Simulation summary

With PBEsol, we obtain for tetragonal GaAuCa<sub>4</sub> in P4/mmm, no. 123 (on the lattice of Sr4AuGa) a theoretical electronic band gap of 0.00 eV.
Calculations on monoclinic ordered Cu<sub>2</sub>Sn<sub>0.5</sub>Si<sub>0.5</sub>S<sub>3</sub> in Cm, no. 8 (-2.4% biaxial strain in the (001) plane) with HSE06 yield a theoretical electronic band gap of 1.47 eV. Measurements on unstrained Cu2Sn0.5Si0.5S3 (alloy, Cc) find a band gap of 1.4 eV.
With HISS+SOC, we obtain for orthorhombic Ga<sub>5</sub>ZnNb<sub>2</sub> in Cmmm, no. 65 a theoretical electronic band gap of 0.00 eV.
Calculations on rhombohedral Ge<sub>8</sub>Si<sub>7</sub>C in R3m, no. 160 with HSE06 yield a theoretical electronic band gap of 0.00 eV.
With N12-SX, we obtain for tetragonal FePdOTe in P4/nmm, no. 129 a theoretical electronic band gap of 0.00 eV.
With r2SCAN+D3(BJ)-ATM, we obtain for orthorhombic Zn<sub>2</sub>BaO<sub>3</sub> in Immm, no. 71 a theoretical electronic band gap of 2.13 eV.
Calculations on TiMoTaSe6 in P3m1 with r2SCAN+rVV10 yield a theoretical electronic band gap of 0.00 eV.
Calculations on trigonal Zn<sub>3</sub>Hg<sub>2</sub>MgS<sub>6</sub> in P3m1, no. 156 (at 0.5 GPa) with r2SCAN+D4 yield a theoretical electronic band gap of 1.27 eV.
Calculations on θ-manganese mononitride (+3% uniaxial strain along [110]) with HSE06 yield a theoretical electronic band gap of 0.00 eV.
With HISS, we obtain for orthorhombic ordered SnS<sub>0.25</sub>Se<sub>0.5</sub>Te<sub>0.25</sub> in Cmmm, no. 65 (on the lattice of Pb4SSe2Te) a theoretical electronic band gap of 0.00 eV.
Calculations on cubic TiAg<sub>3</sub>LiSe<sub>4</sub> in P-43m, no. 215 with DD-r2SCANH yield a theoretical electronic band gap of 2.47 eV.
With HSE06, we obtain for tetragonal CuRhTa<sub>2</sub> in P4/mmm, no. 123 a theoretical electronic band gap of 0.00 eV.
With TM, we obtain for trigonal MgScRbBr<sub>6</sub> in P312, no. 149 a theoretical electronic band gap of 3.48 eV.
Calculations on orthorhombic Nb (niobium) in Cccm, no. 66 with rev-vdW-DF2 yield a theoretical electronic band gap of 0.00 eV. Measurements on Nb (phase not stated) find a band gap of 0 eV (a metal, no gap).
Calculations on monoclinic Ba<sub>4</sub>PO in P2/m, no. 10 with LDA yield a theoretical electronic band gap of 0.00 eV.
With HSE06, we obtain for monoclinic ordered CaMgSe<sub>0.25</sub>S<sub>0.25</sub>Te<sub>1.5</sub> in Pm, no. 6 a theoretical electronic band gap of 2.67 eV.